First-principles data

The (010) surface of triclinic CsVSSe$_{2}$ (P-1) (6.6 Å film) was studied in LDA, where its total magnetic moment per atom equals 0.00 μ_B/atom.

The (110) surface of tetragonal V$_{4}$MnAl (P4/mmm) (6.3 Å film) was studied in r2SCAN+rVV10 (remark: doubtful), where its total magnetic moment per atom equals 0.40 μ_B/atom.

Within BEEF-vdW, a film with its surfaces parallel to the (110) planes of MnAu$_{8}$Cu$_{2}$ (about 8 Å thick (on the ordered crystal's own axes), with Hg for the outermost Au) is found to have a total magnetic moment per atom of 0.39 μ_B/atom.

The (001) surface of tetragonal LiUN$_{2}$ (I4$_{1}$/amd) (8.3 Å film) was studied in TASK, where its total magnetic moment per atom equals 0.25 μ_B/atom.

Within r2SCAN, hexagonal MnCo$_{3}$ (P-6m2) is found to have a total magnetic moment per atom of 2.20 μ_B/atom. Measurements on Co0.75Mn0.25 (alloy, Fm-3m) find a saturation moment per atom of 0.5 μB (magnetisation).

Within PBEsol, the (110) surface of tetragonal NpCl$_{4}$ (I4$_{1}$/amd) (17.4 Å film) is found to have a total magnetic moment per atom of 0.60 μ_B/atom.

tetragonal CaMnFeGe$_{2}$ (I-4m2) was studied in LDA, where its total magnetic moment per atom equals 0.64 μ_B/atom.

The (11-20) surface of trigonal Mg$_{2}$NiO$_{3}$ (P-3m1) (8.9 Å film) was studied in r2SCAN+rVV10, where its total magnetic moment per atom equals 0.33 μ_B/atom.

tetragonal NpPd$_{2}$Ge$_{2}$ (I4/mmm) was studied in mBEEF, where its total magnetic moment per atom equals 0.80 μ_B/atom.

Within PBEsol, the (110) surface of tetragonal CoPt$_{2}$Cu (P4/mmm) (5.7 Å film) is found to have a total magnetic moment per atom of 0.68 μ_B/atom.

Within LDA, the (100) surface of monoclinic Co$_{5}$Pd$_{2}$ (C2/m) (8.4 Å film) is found to have a total magnetic moment per atom of 1.33 μ_B/atom.

The (110) surface of orthorhombic FeIrCo$_{4}$ (Pmmm) (6.2 Å film) was studied in HSEsol (remark: not the ground state), where its total magnetic moment per atom equals 1.93 μ_B/atom.

The (110) surface of tetragonal CoPt$_{2}$ (I4/mmm) (9.6 Å film) was studied in HSE06, where its total magnetic moment per atom equals 0.94 μ_B/atom.

The (101) surface of tetragonal Zr$_{5}$Fe$_{4}$Rh (P4/mmm) (6.2 Å film) was studied in LDA, where its total magnetic moment per atom equals 0.45 μ_B/atom.

The (110) surface of NpO2 (Fm-3m) (9.4 Å film) was studied in PBEsol+U, where its total magnetic moment per atom equals 1.00 μ_B/atom.

Within HISS, La3Co3Bi (P63/m) (remark: doubtful) is found to have a total magnetic moment per atom of 0.45 μ_B/atom.